Simulation summary

In experiments on undoped Mg2SiO4 (forsterite, Pnma), the band gap is 7.8 eV. At the DFT (PBEsol) level, N_O (site 2 of 2) in magnesium orthosilicate (Mg2SiO4) (P-3m1) (12.5% N) shows a calculated largest energy gap near the Fermi level of 3.045 eV and a calculated highest occupied to lowest unoccupied eigenvalue gap of 0.365 eV.
As measured, NaBiO3 (R-3) has a = 5.56, c = 16.02 Å (diffraction). According to DFT (PBE), ilmenite sodium bismuthate has a unit-cell parameter a of 5.673 Å and a cell parameter along the c axis of 16.28 Å.
According to HSE06 hybrid DFT, the (11-20) surface of CsKBr2 (R-3m) (7.5 Å film) has a calculated lowest direct band-gap energy E_dir of 4.532 eV.
At the PET-OMat-S (machine-learned potential) level, Ga2AsCl (Pmn2_1) (remark: doubtful: the cell's symmetry or starting geometry may have kept it from a lower structure) shows an atomic volume of 22.6 Å3/atom.
According to DFT (PBEsol), the (100) surface of Ga5P2As3 (Imm2) (3.9 Å film) has a surface energy σ of 0.61 J/m².
According to r²SCAN+rVV10, Cl_Se (site 1 of 2) in Mg2SSe (R3m) (1 in 8) (remark: doubtful: it includes the strain energy of another functional's geometry) has a substitution energy of 1.62 eV.
At the DFT (PBE) level, a (001) film of MoFe2B4 (about 12 Å thick) shows a magnetic moment of 0.32 μB/atom.
In experiments on bulk SiO2 (quartz, P3121), the band gap is 9.0 eV (approximate). According to HSE06@PBE, the (110) surface of orthorhombic tridymite (silica) (C222_1) (13.2 Å film) has a calculated Eg of 3.54 eV.